DFT results

According to r2SCAN+rVV10, ErI3 (R-3) (remark: 4f moments left out) has a total magnetic moment per atom of 0.00 μ_B/atom. In experiments on La4Ti3O12 (R-3), the volume is 12.33 Å³/atom (diffraction). At the r²SCAN level, La4Ti3O12 (R-3) shows a cell volume per atom of 12.3 Å³ per atom.